Simulation summary

formula	space group	case	theory	remark	result	measured
hexagonal InPt5	P-62m, No. 189	ε_biax = -0.8% in the (0001) plane	mBEEF	-	DOS within ~0.2 eV of E_F 1.057 states/eV per atom; ΔE vs. the undeformed cell 2.090 meV per atom; mean in-plane stress σ_∥ (positive = tensile) -2.523 GPa	-
orthorhombic Sn4Cu	Ccce, No. 68	ε_[010] = +2%, uniaxial	GGA-PBEsol	-	DOS within ~0.2 eV of E_F 0.438 states/eV per atom; uniaxial stress (+ tensile, − compressive) 2.005 GPa	-
tetragonal TiHf3CN3	I4mm, No. 107	-	DFT-LDA	-	DOS within ~0.2 eV of E_F 0.298 states/eV per atom	-
L12 Pd3Fe	-	ε_biax = +3% in the (110) plane	HSE06 hybrid DFT	-	DOS within ~0.2 eV of E_F 0.353 states/eV per atom; spin polarisation near the Fermi level -34.43 %; maximum spin magnetic moment on a single atom 3.871 Bohr magnetons; ΔE vs. the undeformed cell 21.77 meV per atom; mean in-plane stress σ_∥ (positive = tensile) 7.984 GPa	unstrained Pd3Fe (ordered, Pm-3m): ordered moment 3.1 μB (for Fe)
Ti3Si	Pm-3n	-	WC	-	DOS within ~0.2 eV of E_F 1.522 states/eV per atom	-
Ta2AuMg	P4/mmm	on the lattice of Ta2AuAl	rVV10	-	DOS within ~0.2 eV of E_F 0.639 states/eV per atom; average v_F 4.909 10⁵ m/s	-
Hf4ZnAlO2	P-6m2	-	GGA-PBEsol	doubtful: it relaxed to a cell whose proportions differ from the given one's by over 8%	DOS within ~0.2 eV of E_F 0.727 states/eV per atom; shear modulus (VRH average) 56.82 GPa; modulus of elasticity (Hill average) 151.4 GPa; c11 226.0 GPa; c12 77.20 GPa; c13 137.1 GPa	-
tetragonal Cd3RuFe2	P4/mmm, No. 123	-	AM05	-	DOS within ~0.2 eV of E_F 0.867 states/eV per atom; spin polarisation near the Fermi level -62.27 %; maximum spin magnetic moment on a single atom 2.573 Bohr magnetons	-
Ru2AlSi2	P-3m1	-	GGA-PBEsol	-	DOS within ~0.2 eV of E_F 0.606 states/eV per atom	-
B11 AgTi	P4/nmm, No. 129	-	vdW-DF	-	DOS within ~0.2 eV of E_F 0.534 states/eV per atom	-
tetragonal AgWTaTi	P4mm, No. 99	using the TiTaWRu cell parameters	GGA-PBEsol	-	DOS within ~0.2 eV of E_F 0.932 states/eV per atom; average v_F 3.506 10⁵ m/s; intraband plasma frequency ω_p (isotropic average) 4.999 eV; Drude plasma frequency for light polarized in the basal plane 4.743 eV; Drude plasma frequency for light polarized along c 5.476 eV; mean ρ_0 × λ over crystal directions 8.299 10⁻¹⁶ Ω m²	-
D03 Fe3Ge	-	(110) in-plane biaxial strain of +3%, no out-of-plane cell relaxation	GGA-PBEsol	-	DOS within ~0.2 eV of E_F 0.850 states/eV per atom; average v_F 2.936 10⁵ m/s; spin polarisation near the Fermi level -19.41 %; maximum spin magnetic moment on a single atom 2.588 Bohr magnetons; ΔE vs. the undeformed cell 29.48 meV per atom; mean in-plane stress σ_∥ (positive = tensile) 12.27 GPa	unstrained Fe3Ge (Pm-3m): ordered moment 2.2 μB (for Fe, magnetization and Mossbauer spectroscopy)
cubic MnMoV2	F-43m, No. 216	-	mBEEF	-	DOS within ~0.2 eV of E_F 0.627 states/eV per atom; average v_F 4.649 10⁵ m/s	-
hexagonal HgPbSeTe	P-6m2, No. 187	using the SnHgSeTe cell parameters	HSE06 hybrid DFT	-	DOS within ~0.2 eV of E_F 0.115 states/eV per atom	-
LaRu2Ge2	I4/mmm	on the lattice of LaCo2Ge2	r²SCAN+SOC	-	DOS within ~0.2 eV of E_F 0.549 states/eV per atom	-
tetragonal PtAgMo	I4mm, No. 107	using the MoRhPt cell parameters	r2SCAN meta-GGA	-	DOS within ~0.2 eV of E_F 0.487 states/eV per atom; average v_F 5.836 10⁵ m/s; intraband plasma frequency ω_p (isotropic average) 5.725 eV; Drude plasma frequency for light polarized in the basal plane 6.201 eV; mean ρ_0 × λ over crystal directions 9.809 10⁻¹⁶ Ω m²; ρ_0λ within the basal plane 8.448 10⁻¹⁶ Ω m²	-